Computed values

Task: estimate the SCAN+rVV10 result for Fe8SbAs2P (space group Imm2).
Answer: DOS near EF (about ±0.4 eV) 0.584 states/eV per atom, spin polarization P close to the Fermi level -32.60 % and largest single-site spin moment (m_max) 2.949 Bohr magnetons

Q: What does HISS give for MgCd5S2Te4 (space group P3m1)?
A: The calculated Eg is 1.43 eV.

Task: estimate the r²SCAN result for MgCd3Se4 (space group R3m).
Answer: static εr 9.0

Task: estimate the DD-PBE0 result for BeSeO4 (space group I-4).
Answer: calculated Eg 8.81 eV

Q: What does PBEsol give for cesium rubidium manganese oxide (CsRb2MnO4) (space group I-4)?
A: The net spin moment is 0.25 μB/atom.

Q: What does HSE06 give for zirconium palladium bismuth arsenide (Zr3Pd4BiAs3) (space group I222)?
A: The conduction-band effective mass is 0.39 m0.

Task: estimate the PBEsol+D3(BJ) result for the Ca-Mg compound Ca3Mg (space group Pm-3m).
Answer: DOS near EF (about ±0.2 eV) 1.227 states/eV per atom

Q: What does PBEsol give for CsCl-type YCu?
A: The lattice parameter along the a axis is 3.424 Å, the mass density is 6.306 g/cc, the average nearest-neighbor distance is 2.965 Å and the average distance between Cu and its 8 nearest neighbours is 2.965 Å.
When YCu (Pm-3m) is measured, a = 3.477 Å (300 K).

Task: estimate the r²SCAN result for MnP-type ZrTe (space group Pnma).
Answer: formation energy from the elements -1.02 eV atom⁻¹

Task: estimate the PET-OMAD-S (machine-learned potential) result for ScZr2PdCu2Al3 (space group Amm2) (remark: without LO-TO splitting).
Answer: highest phonon wavenumber at q = 0 (without LO–TO splitting) 333 1/cm

Q: What does r²SCAN give for Hg3ZnSe2Te2 (space group Amm2)?
A: The mass density is 7.319 g/cc, the average nearest-neighbor distance is 2.642 Å, the lattice parameter along the a axis is 4.406 Å, the cell length b is 8.898 Å, the cell parameter along the c axis is 12.51 Å and the mean bond length between the Hg site and its 4 nearest neighbours is 2.749 Å.

Q: What does PET-OMAD-S (machine-learned potential) give for the W-Rh compound WRh5 (space group P-62m)?
A: The formation energy from the elements is -0.17 eV atom⁻¹.

Q: What does evGW0@r2SCAN give for calcite CaCO3 (space group R-3c) (biaxially strained by +2.25% in the (10-10) plane, cell otherwise fixed)?
A: The calculated direct gap Eg,dir is 8.525 eV.

Q: What does PBEsol+SOC give for titanium vanadium phosphide (TiVP) (space group P-62m)?
A: The DOS near EF (about ±0.2 eV) is 1.246 states/eV per atom.

Q: What does HSE06 give for CuGe2P3 (space group Imm2)?
A: The mean atomic volume is 19.2 Å^3/atom.

Task: estimate the HSE06 result for lanthanum copper antimonide (LaCuSb2) (space group P4/nmm).
Answer: frequency of the lowest Γ-point optical mode (negative values denote imaginary frequencies) 45.21 1/cm

Q: What does MACE-MPA-0 (machine-learned potential) give for 3R β-CuCNS (space group R3m) (-1% uniaxial strain along [11-20])?
A: The mean atomic volume is 17.9 Å^3/atom.
Measurements on unstrained CuCNS (Pbca) find a volume of 16.53 Å³/atom (diffraction).

Q: What does PBEsol give for the Ca-Au-Cu compound Ca4AuCu (space group I422) (+2% (001) biaxial strain) (remark: without LO-TO splitting)?
A: The highest phonon wavenumber at q = 0 (without LO–TO splitting) is 184 1/cm.

Task: estimate the r2SCAN+D3(BJ) result for PdS2Cl6 (space group P-1) (at p = 1 GPa) (remark: doubtful: it relaxed to a cell whose proportions differ from the given one's by over 8%).
Answer: calculated Eg 1.58 eV

Task: estimate the HSE06 result for hafnium oxide (HfO2) (space group Pa-3) (fixed RuO2 cell).
Answer: calculated direct gap Eg,dir 6.448 eV
In experiments on unstrained HfO2 (monoclinic, P21/c), the smallest direct gap is 5.61 eV (powder, 300 K, diffuse reflectance).

Q: What does r²SCAN give for the Li-La-Co-Al compound LiLaCoAl2 (space group P4/mmm)?
A: The DOS near EF (about ±0.2 eV) is 0.511 states/eV per atom.

Task: estimate the PBEsol result for Sc2SeS (space group R-3m).
Answer: electrical resistivity at 300 K 35.6 μΩ cm

Q: What does PBEsol+D3(BJ) give for In5GaP5Bi (space group Pmm2)?
A: The DOS near EF (about ±0.4 eV) is 0.086 states/eV per atom.

Task: estimate the PBEsol result for Hf3SiO8 (space group P-43m).
Answer: frequency of the lowest Γ-point optical mode (negative values denote imaginary frequencies) 92.83 1/cm, isotropic average of the lattice thermal conductivity tensor at room temperature 6.463 W/m·K and κl,avg (300 K, no isotope scattering) 6.481 W/m·K